With PBEsol, we obtain for Tl3AsS3 (R3m) (at 1 GPa) an electron effective mass of 0.27 m_e.
As measured, unstrained ZrSiO4 (body-centred tetragonal, I41/amd) has a band gap of 6.5 eV (approximate experimental value). Calculations on zircon-type ZrSiO4 (under uniaxial strain of -4.5% in the [110] direction) with r2SCAN yield a calculated band gap of 5.19 eV.
Calculations on Rb3Sb2Cl9 (#150) with LDA yield a lowest optical phonon at the zone centre (negative if imaginary) of -35.99 cm⁻¹.
Calculations on InAlAsN (#25) ((001) in-plane biaxial strain of +0.75%) with PET-OMAD-S (machine-learned potential) (remark: doubtful: it relaxed to a cell whose proportions differ from the given one's by over 8%) yield an energy relative to the unstrained cell of 0.696 meV/atom and a mean in-plane stress, positive in tension of 0.813 GPa.
Calculations on FePtAuNi (#47) with r2SCAN (remark: not the ground state; doubtful: it includes the strain energy of another functional's geometry) yield a formation energy of -0.09 eV/atom.
In experiments on unstrained IrMnSb (C1_b half-Heusler, F-43m), the saturation moment per atom is 1.27 μB. With revPBE, we obtain for half-Heusler IrMnSb (F-43m) (+2.4% uniaxial strain along [001]) a magnetic moment of 1.03 μB/atom.
Calculations on ZrVCSi (#160) with PET-OMat-S (machine-learned potential) yield a lowest optical phonon at the zone centre (negative if imaginary) of 160.4 cm⁻¹.
Measurements on In0.75Ga0.25P (P63mc) find a band gap of 1.6 eV (nanostructure, 10 K, photoluminescence assigned to band-to-band emission). Calculations on In3GaP4 (Amm2) with B3LYP yield a calculated band gap of 1.81 eV.
Calculations on P4NI (#156) with LDA yield a lowest optical phonon at the zone centre (negative if imaginary) of -188.4 cm⁻¹.
With PBEsol, we obtain for inverse perovskite Ti3InC a formation energy of -0.63 eV/atom.
With LDA, we obtain for TiReSe4 (P-6m2) a density of states within about 0.2 eV of the Fermi level of 0.751 states/eV per atom and a largest spin moment on one atom of 0.000 μB.
Calculations on Pd3AgCoIn (#156) with SCAN yield a density of states within about 0.2 eV of the Fermi level of 1.190 states/eV per atom, a spin polarisation near the Fermi level of -70.57 % and a largest spin moment on one atom of 2.168 μB.